Computed values

When ZrTiPd intermetallic [P4/nmm, #129] is calculated with r2SCAN meta-GGA, the average volume per atom is 18.0 Å^3/atom.
We ran WC on the cadmium zinc selenide Cd₂ZnSe₃ [P3m1, #156] and found that its average volume per atom is 26.2 Å^3/atom.
When the cesium sodium sulfide CsNaS [R-3m, #166] is calculated with PET-OMAD-S (machine-learned potential), the average volume per atom is 33.3 Å^3/atom. Measurements on CsNaS (P4/nmm) find a volume of 30.43 Å³/atom (diffraction).
We ran DFT (PBEsol) on VRuBi intermetallic [F-43m, #216] and found that its average volume per atom is 18.9 Å^3/atom.
When the platinum boride Pt₂B [Fm-3m, #225] is calculated with r2SCAN meta-GGA, the average volume per atom is 12.9 Å^3/atom.
When In₂Ag₂STe₃ [C2, #5] (at 1.5 GPa) is calculated with DFT (PBEsol), the average volume per atom is 29.5 Å^3/atom.
When ZrPt2Ni [P4/mmm] is calculated with PET-OMat-S (machine-learned potential), the average volume per atom is 15.5 Å^3/atom.
We ran PBEsol+D3 on Cs4AuHCl2 [P2/m] and found that its average volume per atom is 39.7 Å^3/atom.
We ran MS-B86bl on the rubidium silver chloride RbAgCl₂ [P4/nmm, #129] and found that its average volume per atom is 32.6 Å^3/atom.
We ran rVV10 on the hafnium titanium telluride HfTi₂Te₆ [P-31m, #162] and found that its average volume per atom is 29.2 Å^3/atom.
When rock-salt silver chloride is calculated with DFT (PBEsol), the average volume per atom is 20.2 Å^3/atom. In experiments on it, the volume is 21.33 Å³/atom (diffraction).
We ran HSE06 hybrid DFT on Mg₂HfZr₃In₆ intermetallic [I4mm, #107] (at 4.5 GPa) and found that its average volume per atom is 20.9 Å^3/atom.
We ran optB86b-vdW on the scandium bismuth telluride Sc₄Bi₃Te [Cmmm, #65] and found that its average volume per atom is 26.3 Å^3/atom.
When TiAu₅ intermetallic [Cmmm, #65] is calculated with HSE06 hybrid DFT, the average volume per atom is 17.4 Å^3/atom.
We ran HSE06 hybrid DFT on Pt₂Au intermetallic [Fd-3m, #227] and found that its average volume per atom is 16.9 Å^3/atom.
We ran GFN1-xTB (tight binding) on WMo2S2Se4 [Cm] (+1.2% uniaxial strain along [010]) and found that its average volume per atom is 18.8 Å^3/atom.
We ran DFT (PBEsol) on the mercury zinc indium oxide HgZn₂In₂O₆ [R3m, #160] and found that its average volume per atom is 13.6 Å^3/atom.
We ran DFT (PBEsol) on Al3PAsSb [Cm] (at 1 GPa) and found that its average volume per atom is 23.6 Å^3/atom.
When ScSbO₄ [Cmmm, #65] is calculated with DFT (PBEsol), the average volume per atom is 11.9 Å^3/atom.
When In₂B₄As₃Sb₃ [P3m1, #156] is calculated with r2SCAN meta-GGA, the average volume per atom is 20.5 Å^3/atom.
When InAlN2 [Pmm2] is calculated with MS1, the average volume per atom is 12.9 Å^3/atom.
When LaAg₂Al₂ intermetallic [I4/mmm, #139] (at 3 GPa) is calculated with HSEsol, the average volume per atom is 20.3 Å^3/atom.
When CaPb2F6 [Immm] is calculated with r2SCAN meta-GGA, the average volume per atom is 16.0 Å^3/atom.
When the scandium aluminum nitride Sc₂AlN₃ [Immm, #71] (-1% uniaxial strain along [001]) is calculated with PET-MAD-S 1.6+D3(BJ) (machine-learned potential), the average volume per atom is 10.2 Å^3/atom.
We ran DFT (PBEsol) on CN [Pnnm, #58] (-1.5% biaxial strain in the (010) plane) and found that its average volume per atom is 6.0 Å^3/atom.
When MgCd5 [P-62m] is calculated with SevenNet-l3i5 (machine-learned potential), the average volume per atom is 22.4 Å^3/atom.
We ran PET-OMAD-S (machine-learned potential) on the zirconium platinum phosphide Zr₃Pt₄P₄ [I-42m, #121] and found that its average volume per atom is 17.2 Å^3/atom.
When Zn2HgSTe2 [Imm2] is calculated with HISS, the average volume per atom is 27.2 Å^3/atom.
When PbGeSi₆ [Amm2, #38] is calculated with GFN1-xTB (tight binding), the average volume per atom is 24.5 Å^3/atom.
When Al2AsP [P-4m2] is calculated with mBEEF, the average volume per atom is 21.6 Å^3/atom.
We ran r²SCAN+D3(BJ) on CuC₂P₃ [Cmcm, #63] and found that its average volume per atom is 15.5 Å^3/atom.
We ran r²SCAN+D3(BJ)-ATM on AuAgCu intermetallic [Imm2, #44] and found that its average volume per atom is 15.4 Å^3/atom.